Q: What does PET-OMat-S (machine-learned potential) give for zinc-blende GaSb?
A: The Hill shear modulus is 30.34 GPa, the VRH Young's modulus is 74.52 GPa, the elastic stiffness constant C$_{11}$ is 74.48 GPa, the elastic stiffness constant C$_{12}$ is 31.29 GPa, the elastic stiffness constant C$_{44}$ is 38.10 GPa and the Hill-averaged Poisson ratio is 0.228.
When it is measured, the shear modulus is 34.2 GPa (isotropic average of measured elastic constants), the Young's modulus is 76 GPa (sphalerite), the C11 is 88.39 GPa (298 K, ultrasonic wave velocities), the C12 is 40.2 GPa, the C44 is 44.8 GPa (single crystal, 298 K, adiabatic) and the Poisson's ratio is 0.31 (zincblende).